trigonal Al1 As1 Ga2 P2 [P-3m1], at p = 4.5 GPa | hybrid DFT (HSE06) | calculated VBM–CBM gap 0.0 eV
triclinic ordered ZnGe0.5Si0.5Sb1.5P0.5 [P1] | hybrid DFT (HSE06) | calculated VBM–CBM gap 0.8 eV
2H-NbS2 [P63/mmc], +6.75% shear strain between [1-100] and [0001] | DFT (LDA) | calculated VBM–CBM gap 0.0 eV; vs experiment: unstrained NbS2 (2H, P63/mmc): band gap 0 eV (a metal, no gap)
rhombohedral Au3 Mo1 [R-3m] | hybrid DFT (HSE06) | calculated VBM–CBM gap 0.0 eV
orthorhombic Au1 Ca1 P1 [Amm2] | HISS | calculated VBM–CBM gap 0.0 eV
orthorhombic Ag1 Sb1 Se2 [Pnma], fixed AgSbS2 cell | DFT-PBEsol | calculated VBM–CBM gap 0.7 eV; vs experiment: unstrained Ag1 Sb1 Se2 (Fm-3m): band gap 0.58 eV (298 K)
Zr5Ni3 [P4/mmm], on the lattice of Ti5Ni3 | HSEsol+SOC | calculated VBM–CBM gap 0.0 eV
rhombohedral ordered Mg0.2Cd0.2Zn0.6S [R3m] | GW (G0W0 from PBE) | calculated VBM–CBM gap 2.8 eV
rhombohedral Cr1 F6 Pb1 [R-3] | DFT-PBEsol | calculated VBM–CBM gap 0.0 eV
Cs2SrSn2S4 [C2/m] | DD-r2SCANH | calculated VBM–CBM gap 1.9 eV
AgIn [P21/m] | HISS | calculated VBM–CBM gap 0.0 eV
BaSi6N8O [Imm2], at 6 GPa | TASK | calculated VBM–CBM gap 5.9 eV
orthorhombic CsSnBr3 [Pnma] | AM05 | calculated VBM–CBM gap 2.3 eV
rhombohedral Ba1 Cu1 Rh2 [R-3m] | DFT (LDA) | calculated VBM–CBM gap 0.0 eV
trigonal Al1 Ga1 N1 P1 [P3m1] | LAK | calculated VBM–CBM gap 0.0 eV
orthorhombic C3 Ti2 W1 [Amm2] | r2SCAN+rVV10 | calculated VBM–CBM gap 0.0 eV
tetragonal Cu3 Nb1 Ta1 Ti3 [P4mm] | hybrid DFT (HSE06) | calculated VBM–CBM gap 0.0 eV
tetragonal Ag3 Bi1 S4 [I-42m], fixed Ag3BiSe4 cell | hybrid DFT (HSE06) (remark: doubtful) | calculated VBM–CBM gap 0.4 eV
trigonal Al3 Ni1 Ru2 [P-3m1], at p = 7.5 GPa | hybrid DFT (HSE06) | calculated VBM–CBM gap 0.0 eV
tetragonal Au1 C2 K1 [P4_2/mmc], (001)-plane biaxial strain: +2.4% | r2SCAN+rVV10 | calculated VBM–CBM gap 2.3 eV
CoIrNi4Cu2 [I4/mmm] | hybrid DFT (HSE06) | calculated VBM–CBM gap 0.0 eV
r-BN [R3m], at 1.5 GPa | hybrid DFT (HSE06) | calculated VBM–CBM gap 5.3 eV; vs experiment: BN (3-layer polytype, R3m) at ambient pressure: optical gap 5.95 eV (8 K, micro-photoluminescence)
layered hexagonal MgMoN2 | SCAN | calculated VBM–CBM gap 0.9 eV
V4C3 [Cmmm] | hybrid DFT (HSE06) | calculated VBM–CBM gap 0.0 eV
monoclinic Be2 Bi1 Sb3 Si2 [C2] | HISS | calculated VBM–CBM gap 1.0 eV
Mg2ZnCdO4 [I-4] | PBEsol+D3(BJ) | calculated VBM–CBM gap 1.5 eV
hexagonal Al1 Cu1 Hf1 [P-6m2] | DFT (r2SCAN) | calculated VBM–CBM gap 0.0 eV
tetragonal As1 Cl5 Fr2 [I4mm], +1.5% biaxial (001) strain at constant perpendicular cell length | DFT-PBEsol | calculated VBM–CBM gap 3.2 eV
tetragonal Ba1 P4 Pd2 [I4/mmm] | rSCAN | calculated VBM–CBM gap 0.0 eV
orthorhombic Ge1 Ir1 Pt1 Si1 [Pmc2_1] | DFT (r2SCAN) | calculated VBM–CBM gap 0.0 eV
Pt7Sn [Fm-3m] | HSE12s | calculated VBM–CBM gap 0.0 eV
trigonal Al1 Sn1 Te3 [P-31m] | hybrid DFT (HSE06) | calculated VBM–CBM gap 1.0 eV